Calculated properties

Within EAM (force field), L10 AuCu (P4/mmm) (+1% uniaxial strain along [100]) is found to have a strain energy E_s of 0.579 meV/atom and an axial stress under uniaxial loading (tensile positive) of 1.296 GPa.

Within HSE06+D3(BJ), AlZn₃GaSe₆ (R3m) (on the lattice of ScZn3GaSe6) is found to have a theoretical minimum direct band gap of 0.324 eV.

3C-SiC (+1.5% biaxial strain in the (110) plane) was studied in PBEsol+D3, where its volume equals 11 Å³ per atom. As measured, unstrained SiC (F-43m) has a volume of 10.35 Å³/atom (diffraction).

Within r2SCAN, ordered ZnS₀.₄Te₀.₆ (R3m) is found to have an E_f of -0.7 eV per atom.

Within HSE06, Sb5AlN3P3 (P3m1) (remark: without LO-TO splitting) is found to have a highest optical phonon frequency at Γ of 670 1/cm.

Within r2SCAN, Au₂HgSiS₂Se₂ (Fmm2) is found to have an E_f of -0.2 eV per atom.

Within r²SCAN+SOC, BaIrH6 (R-3m) is found to have a magnetic moment per atom of 0.1 μB/atom.

cubic ZnS was studied in PET-OMat-S (machine-learned potential), where its volume equals 20 Å³ per atom. In the lab, it shows a volume of 19.09 Å³/atom (diffraction).

Mn₂CoAl (F4̄3m) (+3% shear strain between [110] and [001]) was studied in r2SCAN, where its strain energy E_s equals 4.331 meV/atom and its shear component of the stress tensor equals 3.592 GPa.

Within SCAN, ordered K₀.₅Rb₀.₅GaF₃ (P1) (remark: doubtful: it includes the strain energy of another functional's geometry) is found to have a mixing energy relative to RbGaF₃ and KGaF₃ in the P1̄ structure of 2.384 meV/atom.

Within HSE06, ordered CsTaTe₀.₅S₀.₅Se₂ (P1) (on the lattice of Cs2V2TeSSe4) (remark: doubtful) is found to have a theoretical minimum direct band gap of 0.756 eV.

Hf₂ZrGa₃ (Cmmm) was studied in rMS-RPBEl, where its volume equals 18 Å³ per atom.

Within TASK, OsAs₄ (C222₁) is found to have a hole effective mass (harmonic mean over directions) of 0.454 m0.

CdGaAsSe (R3m) was studied in HSE06, where its theoretical E_gap equals 0.9 eV.

TiFeNiAl (F4̄3m) (+4.5% biaxial strain in the (001) plane) was studied in PET-OMat-S (machine-learned potential), where its strain energy E_s equals 31.34 meV/atom and its mean in-plane stress (negative in compression) equals 9.768 GPa.

Cs2ScAlTe4 (C2) (+2% biaxial strain in the (001) plane) was studied in HSE06, where its theoretical minimum direct band gap equals 2.926 eV.